DFT results

Formula; Symmetry; System; Method; Remark; Result; experimental value
orthorhombic Ag3Sn (100); Pmmn; 7.2 Å film; GGA-PBEsol; -; specific surface energy 0.80 J/m2; -
trigonal PdTe2; P-3m1; bromine substituting for tellurium, under +0.8% of biaxial strain in the (0001) plane, 1 in 18; GGA-PBE; doubtful: it includes the strain energy of another functional's geometry; energy of substitution 0.04 eV; -
orthorhombic In2GaAs2Sb (010); Imm2; 6.5 Å film; PBEsol+D3(BJ); -; IP 4.49 eV; -
zinc-blende ZnS (110); -; 3.8 Å film; PBE0@PBE; -; electron affinity χ 2.55 eV; electron affinity 3.8 eV ((110) face, photoemission ionisation energy minus band gap)
YAg2; I4/mmm; (100) surface, 7.3 Å film; PW91; -; work function φ 3.39 eV; -
alpha-Ge3N4; -; neutral vacant nitrogen site (site 2 of 4), 28-atom cell; r²SCAN; -; "calculated largest gap near E_F 1.522 eV; calculated gap between the highest occupied and lowest unoccupied levels 0.000 eV"; -
monoclinic CaMg3Cl8; C2/m; -; PBE+D3(BJ); -; "hole effective mass m_h* harmonically averaged over directions 1.280 m_0; G_VRH 11.42 GPa; Young's modulus (Voigt–Reuss–Hill average) 28.82 GPa; largest normal-mode wavenumber at the simulation cell's Brillouin-zone center 336.6 cm⁻¹; excess enthalpy over a mechanical mixture of P-3m1 MgCl2 and P-3m1 CaCl2 18.54 meV/atom; ν_VRH 0.262"; -
hexagonal HfNbCN (11-20); P-6m2; 7.4 Å film; GGA-PBEsol; -; specific surface energy 1.84 J/m2; -
monoclinic InTe (110); C2/m; 8.3 Å film; GGA-PBEsol; -; electron affinity χ 4.78 eV; -
Fe2SbAsS2; P21; -; GGA-PBEsol; -; excess enthalpy over a mechanical mixture of P21/c FeSbS and P21/c FeAsS 26.95 meV/atom; -
hR3-CaSi2 (11-20); -; 9.5 Å film; r²SCAN; -; calculated band-gap energy 0.00 eV; bulk CaSi2 (3-layer polytype, R-3m): band gap 0 eV (metallic, no gap)
triclinic GaAl2PSbAs; P1; -; r²SCAN; -; excess enthalpy over a mechanical mixture of Cm GaAl2PAs2 and Cm GaAl2PSb2 11.76 meV/atom; -
orthorhombic Sn2SSe (100); Pmn21; 4.1 Å film; SevenNet-0 (machine-learned potential); -; specific surface energy 0.17 J/m2; -
trigonal MoSSe; P-3m1; 2D sheet, 1 layer; LDA+SOC; -; calculated band-gap energy 1.56 eV; MoSSe (P3m1): optical gap 1.68 eV (film, 1 layer, photoluminescence)
norsethite BaMgC2O6 (11-20); R-3m; 5.1 Å film; PET-MAD-S 1.6+D3(BJ) (machine-learned potential); -; specific surface energy 1.01 J/m2; -
orthorhombic Ge2SSe; Pmc21; 2D sheet, 2 layers; GLLB-SC; -; calculated direct gap E_g,dir 2.064 eV; bulk Ge2SSe (alloy, Pnma): smallest direct gap 1.38 eV (polarised absorption and photoreflectance)